crystal, space group, system, method, average volume per atom [Å³ per atom], experimental value
cubic BaTiO3, Pm-3m, -, PBE, 13.1, volume = 12.87 Å³/atom (diffraction)
AgGaOSe, R3m, -, LDA, 14.8, -
LiNbS3, R-3, +1.5% uniaxial strain along [1-100], PBEsol, 19.0, -
15R-ZnS, -, -0.5% uniaxial strain along [1-100], PBE+D3(BJ), 19.5, "unstrained ZnS (15-layer polytype, R3m): volume = 19.85 Å³/atom (diffraction)"
KTaO2S, P4mm, -, PBEsol, 18.0, -
BaHgPb, C2/m, +4.5% biaxial strain in the (001) plane, PBE, 37.2, -
BaSnO2S, P4/mmm, at 5 GPa, PBEsol, 17.0, -
TiBiAl2O6, R3, -, PBEsol, 10.3, -
SrGeO3, R32, -, PBE, 13.2, "SrGeO3 (C2/c): volume = 15.91 Å³/atom (293 K, diffraction)"
VNbO4, Cmmm, -, PBEsol, 10.8, -
CoNiCu, P3m1, -, PBE, 11.2, -
KS, P-62m, -, PBEsol, 29.6, -
HfNbSe4, P2/m, -, PBE+D3(BJ), 22.2, -
CsCl-type TlBr, -, -, PBE, 33.2, volume = 31.52 Å³/atom (diffraction)
LuGe2, Cmmm, -, PBEsol, 19.2, -
HfNb3N4, R-3m, at 6 GPa, PET-MAD-S 1.6 (machine-learned potential), 10.8, -
AgLi2CuS2, P-6m2, at 4 GPa, MACE-MPA-0 (machine-learned potential), 15.2, -
In2GaAlP4, P3m1, -, PET-MAD-S 1.6 (machine-learned potential), 23.0, -
BiAlO3, R3m, -1% biaxial strain in the (0001) plane, PET-MAD-S 1.6 (machine-learned potential), 11.0, -
BaCaTi2O6, Amm2, -, r2SCAN, 12.3, -
HfZr, P-6m2, at 1.5 GPa, PBE, 22.6, -
Ag2ZnMn3O8, R-3m, -, PBE+U, 11.8, -
CaSrTi2O6, Amm2, -, PBEsol, 11.7, -
HfTi3N4, P4/mmm, -, PBE, 10.2, -